{"compound": "La4Te2Se2HF3", "space_group": "Cm", "method": "DFT-PBEsol", "remark": "doubtful", "hole mass (harmonic mean over directions) [m_e]": 0.483}
{"compound": "In4TeSe2S", "space_group": "Cm, no. 8", "method": "r2SCAN+D3(BJ)", "remark": "without LO-TO splitting", "highest zone-center phonon frequency [cm-1]": 270}
{"compound": "AlInSc2N4", "space_group": "P3m1, no. 156", "method": "WC", "calculated smallest direct gap [eV]": 1.778}
{"compound": "kesterite-type ZnCu2GeS4", "method": "DFT-HSE06", "calculated band gap [eV]": 1.91, "expt.": "band gap 2.25 eV (single crystal, spectroscopic ellipsometry at room temperature)"}
{"compound": "InGa2N3", "space_group": "Imm2", "method": "AM05", "volume [Å³/atom]": 12.8}
{"compound": "MoTa2Ti", "space_group": "Immm, no. 71", "method": "DFT-HSE06", "calculated band gap [eV]": 0.00}
{"compound": "AgCu2Ti", "space_group": "P4mm, no. 99", "method": "DFT-r2SCAN", "density of states within about 0.2 eV of the Fermi level [states/eV per atom]": 0.762, "mean Fermi velocity [10⁵ m/s]": 3.782, "Drude plasma energy (mean over directions) [eV]": 5.071, "Drude plasma energy (in the basal plane) [eV]": 5.388, "Drude plasma energy (along c) [eV]": 4.368, "resistivity times mean free path, ρλ (mean over directions) [10⁻¹⁶ Ω m²]": 8.831}
{"compound": "TlBaO6I", "space_group": "P312, no. 149", "method": "OFR2", "volume [Å³/atom]": 16.6}
{"compound": "CuWHf", "space_group": "P4/nmm, no. 129", "method": "DFT-r2SCAN", "density of states within about 0.2 eV of the Fermi level [states/eV per atom]": 0.433, "shear modulus (Hill average) [GPa]": 86.57, "Young's modulus (Hill average) [GPa]": 224.6, "elastic constant C11 [GPa]": 306.8, "elastic constant C12 [GPa]": 132.6, "elastic constant C13 [GPa]": 124.5}
{"compound": "NbCsCl6", "space_group": "R-3, no. 148", "system": "at a pressure of 4 GPa", "method": "DFT-HSE06", "lowest optical phonon at the zone centre (negative if imaginary) [cm⁻¹]": 65.04}
{"compound": "InNa3P2", "space_group": "Ibam, no. 72", "system": "(001) biaxial strain, ε = -3%", "method": "PET-OMat-S (machine-learned potential)", "volume [Å³/atom]": 24.7, "expt.": "unstrained InNa3P2 (P21/c): volume 22.15 Å³/atom (diffraction)"}
{"compound": "Zr2As", "space_group": "I4/mmm", "method": "SOGGA11", "volume [Å³/atom]": 20.0}
{"compound": "SnNi4Ag", "space_group": "F-43m, no. 216", "method": "DFT-r2SCAN", "density of states within about 0.4 eV of the Fermi level [states/eV per atom]": 1.042}
{"compound": "MgSiP2", "space_group": "Pna21, no. 33", "method": "DFT-r2SCAN", "lowest optical phonon at the zone centre (negative if imaginary) [cm⁻¹]": 98.59}
{"compound": "BaNa2Mg", "space_group": "Fm-3m", "method": "DFT-r2SCAN", "volume [Å³/atom]": 38.0}
{"compound": "Ga2AuAlBa", "space_group": "Imm2, no. 44", "method": "vdW-DF2", "volume [Å³/atom]": 25.9}
{"compound": "Cd4MnSe2Te3", "space_group": "Imm2", "method": "DFT (LDA)", "remark": "not the ground state", "net magnetic moment [μB/atom]": 0.50}
{"compound": "Mg3ZnS3Se", "space_group": "R3m, no. 160", "method": "DFT-PBEsol", "static dielectric constant": 7.6}
{"compound": "Hg2AgI5", "space_group": "P1, no. 1", "method": "r2SCAN+D3(BJ)-ATM", "mean electronic relative permittivity": 4.731, "long-wavelength refractive index (mean over directions)": 2.175}
{"compound": "Ba4PBiO", "space_group": "I4mm, no. 107", "method": "DFT-PBEsol", "hole mass (harmonic mean over directions) [m_e]": 0.222, "shear modulus (Hill average) [GPa]": 17.48, "Young's modulus (Hill average) [GPa]": 45.36, "elastic constant C11 [GPa]": 59.96, "elastic constant C12 [GPa]": 30.48}
{"compound": "Pt8Mn", "space_group": "I4/mmm, no. 139", "system": "+2.25% [100]/[001] shear strain", "method": "MACE-MPA-0 (machine-learned potential)", "lowest optical phonon at the zone centre (negative if imaginary) [cm⁻¹]": 79.54}
{"compound": "AlInPSb", "space_group": "P2221, no. 17", "method": "DFT (LDA)", "formation energy [eV/atom]": -0.23}
{"compound": "CaAuLi", "space_group": "Imm2", "system": "at 6 GPa", "method": "BEEF-vdW", "density of states within about 0.2 eV of the Fermi level [states/eV per atom]": 0.463}
{"compound": "HfTi2C3", "space_group": "Immm, no. 71", "method": "rMS-RPBEl", "volume [Å³/atom]": 11.0}
{"compound": "IrMn3Hf2", "space_group": "R-3m, no. 166", "system": "(11-20) biaxial strain, ε = -2%", "method": "HSEsol", "remark": "not the ground state", "volume [Å³/atom]": 15.9}
{"compound": "Cd2Cs2SPo2", "space_group": "C2/m, no. 12", "system": "+3% uniaxial deformation along [001], cell otherwise fixed", "method": "DFT-r2SCAN", "energy relative to the unstrained cell [meV/atom]": 2.404, "uniaxial stress, positive in tension [GPa]": 0.615}
{"compound": "Sn3HfSSe7", "space_group": "P3m1, no. 156", "method": "r2SCAN+D3(BJ)", "lowest optical phonon at the zone centre (negative if imaginary) [cm⁻¹]": 14.64}
{"compound": "Zn2Cd2Mg2SO5", "space_group": "C2, no. 5", "method": "r2SCAN+D4", "hole mass (harmonic mean over directions) [m_e]": 0.665}
{"compound": "YHSe2", "space_group": "Pmn21, no. 31", "method": "DFT (LDA)", "volume [Å³/atom]": 22.2}
{"compound": "SrNaP", "space_group": "R-3m, no. 166", "method": "PBE0-1/3", "calculated smallest direct gap [eV]": 2.662}
{"compound": "Rb4RuO4", "space_group": "C2/m", "system": "+1.12% shear strain between [100] and [010]", "method": "DFT-PBEsol", "largest spin moment on one atom [μB]": 1.028, "energy relative to the unstrained cell [meV/atom]": 0.063, "shear stress [GPa]": 0.086}
{"compound": "Al2W3Ti3C4", "space_group": "P3m1, no. 156", "method": "DFT-r2SCAN", "density of states within about 0.4 eV of the Fermi level [states/eV per atom]": 0.369}